With r²SCAN, we obtain for Ba2InRh3O8 (R3m, No. 160) an average volume per atom of 15.2 Å³/atom. With OFR2, we obtain for Sr2CuGe (R3m) an average volume per atom of 31.7 Å³/atom. Calculations on IrAl5 (Pmmm, No. 47) (+1.6% biaxial strain in the (010) plane) with GGA-PBEsol yield an average volume per atom of 15.2 Å³/atom. Calculations on Rb3TeF (Pm-3m) (+1% biaxial strain in the (001) plane) with GGA-PBEsol yield an average volume per atom of 33.2 Å³/atom. Calculations on Sc3C (P63/mcm) with GGA-PBEsol yield an average volume per atom of 19.9 Å³/atom. With r²SCAN, we obtain for TaPd (P4/nmm, No. 129) an average volume per atom of 16.4 Å³/atom. With GGA-PBEsol, we obtain for zinc blende CdSe (-3% biaxial strain in the (110) plane) an average volume per atom of 27.3 Å³/atom. In experiments on unstrained CdSe (P63mc), the volume is 28.05 Å³/atom (diffraction). Calculations on ordered In0.25Ga0.75P0.25Sb0.75 (P3m1, No. 156) with GGA-PBEsol yield an average volume per atom of 27.8 Å³/atom. Calculations on Pt6ZnGa (Cmmm, No. 65) with SCAN+rVV10 yield an average volume per atom of 14.4 Å³/atom. Calculations on ordered Ga0.75Al0.25P (P3m1, No. 156) with optB86b-vdW yield an average volume per atom of 20.5 Å³/atom. Calculations on CaAg2 (Imma, No. 74) (+1.5% biaxial strain in the (010) plane) with r2SCAN+D3(BJ)-ATM yield an average volume per atom of 23.0 Å³/atom. In experiments on unstrained CaAg2 (Imma), the volume is 23.05 Å³/atom (diffraction). With GGA-PBEsol, we obtain for HfAuGa (F-43m, No. 216) an average volume per atom of 19.7 Å³/atom. Calculations on PtNiRu2 (P4/mmm, No. 123) with PET-OMat-S (machine-learned potential) yield an average volume per atom of 13.6 Å³/atom. With HSE06, we obtain for SrYAl4 (I-4m2) an average volume per atom of 24.8 Å³/atom. With LDA, we obtain for NbRuMo2 (F-43m) an average volume per atom of 15.1 Å³/atom. Calculations on B2AsP (P3m1, No. 156) (4 + 4 superlattice) with GFN1-xTB (tight binding) yield an average volume per atom of 12.5 Å³/atom. With SCAN+rVV10, we obtain for SnB2O3H2 (P31m) an average volume per atom of 9.6 Å³/atom. With HSE06, we obtain for Ti3GaC (Cmcm, No. 63) (-0.8% uniaxial strain along [001]) an average volume per atom of 13.8 Å³/atom. Calculations on SnSi3 (P-3m1) (+1.5% uniaxial strain along [0001]) with PET-OMAD-S (machine-learned potential) yield an average volume per atom of 23.5 Å³/atom. Calculations on LiAlSe2 (I-42d, No. 122) with GGA-PBEsol yield an average volume per atom of 22.9 Å³/atom. Calculations on PdNi2Al (P4/mmm, No. 123) with BLYP yield an average volume per atom of 13.2 Å³/atom. Calculations on ordered AlP0.4As0.2Sb0.4 (R3m, No. 160) with r²SCAN yield an average volume per atom of 24.4 Å³/atom. With r2SCAN+rVV10, we obtain for TiSiO4 (I41md, No. 109) an average volume per atom of 9.0 Å³/atom. With LDA, we obtain for TiS3 (P21/m, No. 11) an average volume per atom of 17.2 Å³/atom. When TiS3 (P21/m) is measured, the volume is 18.12 Å³/atom (293 K, diffraction). Calculations on BeZnSe2 (Pna21) with optB86b-vdW+U yield an average volume per atom of 19.8 Å³/atom. With HISS+SOC, we obtain for MgTlInZnF6 (F-43m, No. 216) an average volume per atom of 13.9 Å³/atom. With r2SCAN+D3(BJ)+SOC, we obtain for CaRh3GaGe (P-6m2, No. 187) an average volume per atom of 16.8 Å³/atom. Calculations on HfRuRhGa (F-43m) (+3% biaxial strain in the (001) plane) with rev-vdW-DF2 yield an average volume per atom of 15.7 Å³/atom. With HSE06, we obtain for TiPt6Pd (P4/mmm, No. 123) (-1% biaxial strain in the (001) plane) an average volume per atom of 14.8 Å³/atom. Calculations on Cs2CaCl4 (I4/mmm, No. 139) with r²SCAN yield an average volume per atom of 35.8 Å³/atom. Calculations on MgPbAsP (I212121) with PET-OMat-S (machine-learned potential) yield an average volume per atom of 28.6 Å³/atom. With PET-OMat-S+D3(BJ) (machine-learned potential), we obtain for stibnite (Sb2S3) an average volume per atom of 23.4 Å³/atom. In the lab, Sb2S3 (Pnma) shows a volume of 24.16 Å³/atom (diffraction).